Computed values

[PBE] HfSn2GeO8 (Imm2): formation energy = -2.06 eV per atom
[PBE+D3(BJ)] BiSbS3 (R3m), isolated sheet, 3 layers: cleavage energy = 0.35 J/m²
[r2SCAN] Fe3MnPtNi (P4mm), (110) surface, 3.6 Å film: density of states within about 0.2 eV of the Fermi level = 0.834 states/eV per atom, spin polarisation near the Fermi level = -68.54 %, largest spin moment on one atom = 3.888 μB
[r2SCAN] intermetallic CaPt5 (P6/mmm): density = 15.46 g/cm³, mean distance to the nearest neighbour = 2.750 Å, lattice constant a = 5.358 Å, lattice constant c = 4.388 Å, mean distance from Pt to its 6 nearest neighbours = 2.682 Å [lab value: a = 5.322, c = 4.368 Å]